In experiments on ScGe2 (Cmcm), the band gap is 0 eV (a metal, no gap). LDA gives ScGe2 (Cmcm) a calculated band gap of 0.00 eV. optB88-vdW predicts that ZrTa2Nb2 (C2/m) has a calculated band gap of 0.00 eV.